Compound, Space group, Theory, E_form [eV atom⁻¹], observed
SrPbTi₂O₆, P4mm, r2SCANh, -3.0, -
magnesium ferrite (MgFe₂O₄), R-3m, DFT (r2SCAN), -2.0, "MgFe2O4 (alloy, Fd-3m): formation enthalpy = -1441 kJ/mol (298.15 K, assessed experimental thermochemistry)"
diiron arsenide (Fe₂As), Amm2, DFT (r2SCAN), 0.1, -
Mn4FeBe7, P-3m1, DFT (r2SCAN), -0.1, -